Compound & Space group & System & Method & Remark & Volume [Å³/atom] & lab value \\
\hline
MgS & P63mc & -2% biaxial strain in the (0001) plane & PET-OMat-S (machine-learned potential) & - & 22.5 & unstrained MgS (Fm-3m): volume 17.61 Å³/atom (diffraction) \\
L12 CuNi$_{3}$ & - & at 8 GPa & PBE & - & 10.7 & - \\
In5AlN6 & Cm & - & SevenNet-l3i5 (machine-learned potential) & - & 15.1 & - \\
ZrVN2 & R-3m & at 8 GPa & r²SCAN & - & 10.1 & - \\
Sc$_{2}$AlN$_{3}$ & Immm & - & LDA & - & 10.1 & - \\
SnHfS$_{2}$Se$_{2}$ & P3m1 & - & PBE+D3(BJ) & - & 23.7 & - \\
MoZrN$_{2}$ & P$\bar{6}$m2 & - & PET-OMAD-S (machine-learned potential) & - & 10.7 & - \\
ZrO2 & P42/nmc & -2% uniaxial strain along [110] & PBEsol & - & 11.0 & unstrained ZrO2 (P42/nmc): volume 11.16 Å³/atom (diffraction) \\
ZnSiS3 & Cc & +3% uniaxial strain along [001] & PBEsol & - & 20.6 & - \\
ordered Sn$_{0.5}$Ge$_{0.5}$S & Pmn2$_{1}$ & at 8 GPa & LDA & - & 18.6 & - \\
K$_{2}$ZrMoO$_{6}$ & P4/mmm & at 6 GPa & r²SCAN & - & 12.8 & - \\
Ge$_{3}$SnTi$_{2}$O$_{9}$ & P4/mmm & - & PBEsol & - & 12.1 & - \\
full-Heusler MnCo$_{2}$Ga & - & - & PBEsol & - & 11.2 & - \\
In$_{3}$PAsSb & Imm2 & -0.75% biaxial strain in the (001) plane & AM05 & - & 29.3 & - \\
In$_{3}$P$_{2}$As & Cm & -3% biaxial strain in the (001) plane & GFN1-xTB (tight binding) & - & 26.2 & - \\
Cs$_{2}$Sc$_{2}$SO$_{3}$ & R$\bar{3}$m & - & LDA & - & 25.7 & - \\
Ti$_{3}$C$_{2}$Si & P6$_{3}$/mmc & - & CHGNet 0.3.0 (machine-learned potential) & - & 12.0 & volume 11.89 Å³/atom (diffraction) \\
RuNb$_{2}$N$_{3}$ & P$\bar{6}$2m & - & PBEsol & - & 10.4 & - \\
AlBBi$_{2}$ & R3m & at 3 GPa & PBEsol & - & 24.8 & - \\
RuCo & R$\bar{3}$m & - & SevenNet-l3i5 (machine-learned potential) & not the ground state & 12.5 & - \\
ordered ZrS$_{1.25}$Se$_{0.75}$ & Pm & - & PBE+D3(BJ) & - & 22.9 & - \\
SnZr$_{2}$NbO$_{8}$ & P$\bar{4}$m2 & - & MACE-MPA-0 (machine-learned potential) & - & 11.7 & - \\
Ti$_{6}$GaBSb & P$\bar{6}$ & at 8 GPa & SevenNet-0 (machine-learned potential) & - & 15.2 & - \\
ZrC & P6$_{3}$mc & - & LDA & - & 14.4 & ZrC (Fm-3m): volume 12.98 Å³/atom (298 K, diffraction) \\